First-principles data

compound, symmetry, system, functional, remark, result, observed
La₃FeC₃, Cmcm, -, BLYP, -, magnetic moment 0.09 μ_B/atom, -
MgPd7As2Te2, I4/mmm, -, N12, -, density of electronic states g(E) within roughly 0.4 eV on either side of the Fermi level 0.417 states/eV per atom, -
CdSn₂As₂, R-3m, -, DFT (PBEsol), -, density of electronic states g(E) within roughly 0.4 eV on either side of the Fermi level 0.296 states/eV per atom, -
alpha-CaB₂H₈, Fddd, "neutral hydrogen vacancy (V_{H}) (site 1 of 2), cell size N_atoms = 44", DD-PBE0, doubtful, theoretical width of the largest electronic gap close to E_F 4.169 eV, -
B1 YN, -, "fluorine on the nitrogen site (F_{N}), 1 of 16 replaced", r2SCAN meta-GGA, -, unit cell dimension a 4.894 Å; average distance from the dopant site to its 6 nearest neighbors 2.559 Å; lattice volume change on a per-atom basis -0.099 %, -
NbWTi2O8, Pmmm, "In substituting for Ti (site 1 of 2), 1 in 6", PBEsol+DMFT, -, largest long-lived d-shell local moment in the paramagnetic state 0.106 μB; max. d-shell μ_inst 1.387 μB, -
SrMgSn, Pnma, -, DFT (PBEsol), -, atomic volume 28.7 Å3/atom, volume = 29.35 Å³/atom (diffraction)
Be₂Ru, P6₃/mmc, -, DFT (PBEsol), -, density of electronic states g(E) within roughly 0.4 eV on either side of the Fermi level 0.624 states/eV per atom, -
MoSeTe, P6₃mc, "2D sheet, 2-layer", r²SCAN+D3(BJ), -, mean nearest-neighbor separation 2.599 Å; out-of-plane distance between the outermost atoms 10.25 Å; mean interlayer d-spacing 6.795 Å, -
benitoite-type BaSi₄O₉, -, "boron on the silicon site (B_{Si}) (6-fold site), 1 of 8 replaced", SevenNet-0+D3(BJ) (machine-learned potential), -, energy of substitution 4.72 eV, -
tetragonal SrMoO₄, -, -, CAM-B3LYP, -, theoretical width of the largest electronic gap close to E_F 8.395 eV; theoretical energy separation between the highest filled and lowest empty states 8.395 eV, -
Sb₆TeSe₃, Pm, -, r2SCAN meta-GGA, -, calculated density 6.153 g/cc; mean nearest-neighbor separation 2.886 Å; unit cell dimension a 7.220 Å; b-axis lattice constant 4.166 Å; c 10.34 Å; β (conventional cell) 108.2 degrees, -